crystal & space group & case & measured & method & remark & result \\
\hline
vacancy-ordered double perovskite rubidium hexabromostannate(IV) & - & substitutional Pb impurity at the Sn site, 1 in 4 & - & PBE & - & energy of substitution 1.23 eV \\
ordered Ta0.25Nb0.75NO & Cm & - & - & PBE & doubtful & directional harmonic mean hole mass ⟨1/mh*⟩⁻¹ 1.913 m₀ \\
L12 LaPb3 & Pm-3m & - & volume 29.52 Å³/atom (diffraction) & r2SCAN & - & volume per atom 30.3 Å³/atom \\
SiGeCOS & Cc & - & - & LDA & doubtful: it includes the strain energy of another functional's geometry & alloy formation enthalpy from the Cc parent compounds Ge2COS and Si2COS 11.94 meV atom⁻¹ \\
ordered Si0.5Ge0.375Sn0.125 & P3m1 & neutral Ge vacancy (next to 4 Ge), 32-atom cell, from the pure elements & - & PET-OMat-S (machine-learned potential) & - & ΔEf 2.37 eV \\
ilmenite-type ZnTiO3 & R-3 & - & - & PBEsol & - & volume per atom 10.2 Å³/atom \\
ordered Cd0.6Hg0.4S0.2Te0.8 & Cm & - & - & LDA & - & volume per atom 31.6 Å³/atom \\
B2 SiCo(110) slab & - & 9.8 Å film & - & r2SCAN & - & average DOS within approximately ±0.2 eV of the Fermi level 0.306 states/eV per atom; spin polarization near the Fermi level 8.46 %; largest atomic spin magnetic moment 0.883 μ_B \\
Zn2HfSnO6 & R3 & - & - & PBEsol & - & static k value 22.5 \\
Ru3NiPt2Al6 & Cmmm & - & - & r2SCAN & - & average DOS within approximately ±0.4 eV of the Fermi level 0.265 states/eV per atom \\
nickel monosilicide & - & (001) film, about 8 Å thick, with Co for the outermost Ni & - & PBE & - & average DOS within approximately ±0.2 eV of the Fermi level 0.436 states/eV per atom \\
NbW2Si6(001) slab & C2/m & 9.0 Å film & - & PBE & - & E_vac − EF 4.23 eV \\
Y4Sb2S3 & P-6m2 & - & - & optB88-vdW & - & calculated Eg 0.00 eV \\
Ba3NP & Pm-3m & - & - & r2SCAN & - & highest Gamma-point phonon wavenumber of the calculated cell 382.0 cm-1 \\
ditantalum pentoxide & Pbam & substitutional W impurity at the Ta site, 1 in 8 & - & AM05 & doubtful: it includes the strain energy of another functional's geometry & energy of substitution 3.39 eV \\
alpha-tin(II) oxide & - & sheet, 1 layer & - & optB88-vdW & - & formation enthalpy -1.32 eV per atom \\